Simulation summary

* yavapaiite-type BaSnP2O8, -3% uniaxial strain along [010]: DFT (PBE) lattice constant a 8.479 Å, cell length b 5.145 Å, c 8.085 Å, ρ_calc 4.210 g/cm^3, average nearest-neighbour interatomic distance 1.690 Å, shortest Sn nearest-neighbour distance 2.033 Å; vs experimental value: BaSnP2O8 (C2/m): a = 8.214, b = 5.246, c = 7.894 Å (single crystal, single-crystal X-ray diffraction, on the paper's own axes); unstrained BaSnP2O8 (C2/m): density = 4.369 g/cm³ (single crystal, 298 K, X-ray density, single-crystal X-ray diffraction)
* CoPtAl2 (#26), on the lattice of CoNiAl2: DFT (PBEsol) electronic density of states near the Fermi level (within about 0.2 eV) 0.533 states/eV per atom
* SnGeSe4, two-dimensional structure: DFT (PBEsol) (remark: without LO-TO splitting) highest-frequency Γ mode without LO–TO splitting 284 1/cm
* Ta2NbC3 (#139): DFT (PBE) lattice constant a 3.165 Å, c 13.47 Å, ρ_calc 12.08 g/cm^3, average nearest-neighbour interatomic distance 2.223 Å, shortest C nearest-neighbour distance 2.207 Å, maximum distance from C to its first-shell neighbors 2.269 Å
* Ca2BiNbO6 (#25): MACE-MPA-0 (machine-learned potential) V/N 17 Å3/atom
* As3In2GaSe6Te3, two-dimensional structure: DFT (PBE) (remark: doubtful) ionisation energy 4.6 eV
* Rb2ScAgCl6 (#123): DFT (PBE) (remark: doubtful) average electron effective mass 3.37 m_0
* Ga2AlAs3 (#44): HSE06@PBE theoretical smallest direct gap 1.697 eV
* In3Al5N8 (P3m1), +2.25% shear strain between [1-100] and [0001]: DFT (PBEsol) average electron effective mass 0.19 m_0
* MnCdSn2O6 (#146): MACE-MPA-0 (machine-learned potential) shear modulus (VRH average) 47.51 GPa, Hill-averaged Young's modulus 128.0 GPa, elastic tensor component C11 252.9 GPa, elastic tensor component C12 129.7 GPa, elastic tensor component C13 87.16 GPa, elastic tensor component C33 175.9 GPa
* Rb2CuSbCl6 (#225): PET-MAD-S 1.6 (machine-learned potential) V/N 27 Å3/atom
* MgCuFeF6 (#150): r2SCAN meta-GGA net magnetic moment μ 0.6 Bohr magnetons per atom
* HfSiO4 (#216): r2SCAN meta-GGA (remark: doubtful) hole effective mass (harmonic mean over directions) 1.984 m_0
* wurtzite GaP, +2% biaxial strain in the (0001) plane: DFT (PBEsol) V/N 21 Å3/atom; vs experimental value: unstrained GaP (F-43m): volume = 20.24 Å³/atom (diffraction)
* Co3Pt2Cu3 (#99): DFT-LDA electronic density of states near the Fermi level (within about 0.2 eV) 0.907 states/eV per atom, spin polarisation near the Fermi level -52.32 %, largest local spin magnetic moment μ_spin 1.630 Bohr magnetons
* 4H-Au (#194): revPBE V/N 19 Å3/atom; vs experimental value: Au (Fm-3m): volume = 16.96 Å³/atom (diffraction)